Calculations on V₂TiCaO₈ (I-4m2, #119) with r²SCAN+D3(BJ) yield a theoretical band gap of 2.03 eV.

Calculations on Al₄CuAg₂Ir (P3m1, #156) (under uniaxial strain of +0.8% in the [11-20] direction) with r2SCAN meta-GGA yield a mean transverse strain of -0.266 %.

With PET-OMat-S+D3(BJ) (machine-learned potential), we obtain for MgTe (F-43m, #216) (under uniaxial strain of -2.4% in the [001] direction) a volume of 32.9 Å³ per atom. Experiment gives unstrained MgTe (P63mc) a volume of 32.42 Å³/atom (diffraction).

Calculations on Ni₃MgS₄ (P-43m, #215) (fixed MnNi₃S₄ cell) with optB88-vdW yield a theoretical band gap of 0.00 eV.